DFT results

We ran PBEsol+DMFT on tetragonal Ta4TiCrFe2 (P4/mmm) and found that its calculated band gap Eg is 0.00 eV.
When C8H6Cl2N2 (Pca21) is calculated with rVV10 (remark: doubtful), the electron effective mass is 2.16 m_0.
When tetragonal Ta8Ge (I4/mmm) is calculated with AM05, the density of electronic states g(E) within roughly 0.2 eV on either side of the Fermi level is 0.897 states/eV per atom.
We ran DFT-PBEsol on tetragonal K3CuS2 (I41/amd) and found that its electron effective mass is 0.41 m_0.
When orthorhombic Ca2FeO3 (Immm) is calculated with DFT-PBEsol, the volume per atom is 12.1 Å^3/atom.
When trigonal Hf3SSeTe4 (P3m1) (+1.6% biaxial strain in the (0001) plane) is calculated with mTASK, the calculated band gap Eg is 0.15 eV.
When BaMn2As2 (I4/mmm) (-1% biaxial strain in the (100) plane) is calculated with DFT-PBEsol, the calculated band gap Eg is 0.00 eV. When unstrained BaMn2As2 (I4/mmm) is measured, the band gap is 0.86 eV (single crystal, infrared transmission).
When orthorhombic Y9ZnGa2 (Cmmm) is calculated with DFT-PBEsol, the ΔEf is -0.26 eV atom⁻¹.
When tetragonal ordered Hf0.5Ti0.5Ag5 (I4/mmm) (+0.5% uniaxial strain along [001]) is calculated with DFT-r2SCAN, the average transverse strain is -0.212 %.
When Sr2NiCu (P63/mmc) is calculated with DFT-HSE06, the calculated band gap Eg is 0.00 eV.
We ran DFT-PBEsol on monoclinic Ti2NbWC3 (Cm) (-1.2% biaxial strain in the (001) plane) and found that its calculated band gap Eg is 0.00 eV.
We ran DFT-r2SCAN on orthorhombic PbAl2SnO6 (Amm2) and found that its volume per atom is 11.3 Å^3/atom.
We ran DFT-HSE06 on NaLi2AcBi2 (P-3m1) (on the lattice of NaLi2AcSb2) and found that its calculated direct band gap is 1.320 eV.
When triclinic C18H12N4 (P-1) is calculated with rVV10, the ΔEf is 0.02 eV atom⁻¹.
We ran WC on monoclinic Pb2HgS2Te (Cm) and found that its volume per atom is 27.8 Å^3/atom.
We ran PBEsol+SOC on trigonal UBi2O6 (P-3m1) (+0.5% biaxial strain in the (0001) plane) and found that its volume per atom is 13.8 Å^3/atom.
We ran HISS on tetragonal YGaSnSi (P4/mmm) (+1% biaxial strain in the (110) plane) and found that its strain energy per atom is 2.282 meV/atom and its mean biaxial stress (tension positive) is 1.702 GPa.
We ran DFT-r2SCAN on tetragonal Co2FePtNi2 (P4mm) and found that its volume per atom is 11.9 Å^3/atom.
When Tl2SiS3 (C2/m) (on the lattice of Cs2SiS3) is calculated with DFT-r2SCAN, the calculated band gap Eg is 2.76 eV. When unstrained Tl2SiS3 (P-1) is measured, the band gap is 2.6 eV.
We ran DFT-PBEsol on tetragonal SrCuSeF (P4/nmm) (+1.5% biaxial strain in the (001) plane) and found that its threshold energy for strong absorption (10 per micrometer) is 2.428 eV, its reflectance (589 nm) is 24.91 %, its n(589 nm) is 2.960, its extinction coefficient κ (λ = 589 nm) is 0.293, its n(193 nm) is 2.120 and its extinction coefficient κ (λ = 193 nm) is 2.106.
When trigonal ordered ZnS0.25Te0.75 (P3m1) is calculated with DFT-r2SCAN, the calculated band gap Eg is 0.89 eV.
When orthorhombic CoNi3Al4 (Pmmm) (+1% biaxial strain in the (100) plane) is calculated with DFT-r2SCAN, the volume per atom is 11.7 Å^3/atom.
When orthorhombic Ga5AlP2As4 (Pmm2) (+3.6% shear strain between [010] and [001]) is calculated with GFN1-xTB (tight binding), the strain energy per atom is 3.478 meV/atom and the shear component of the stress tensor is 1.421 GPa.
When rhombohedral AgInSn (R3m) is calculated with DFT-PBEsol (remark: doubtful: it relaxed to a cell whose proportions differ from the given one's by over 8%), the density of electronic states g(E) within roughly 0.2 eV on either side of the Fermi level is 0.428 states/eV per atom and the Fermi-surface average of vF is 10.42 10⁵ m/s.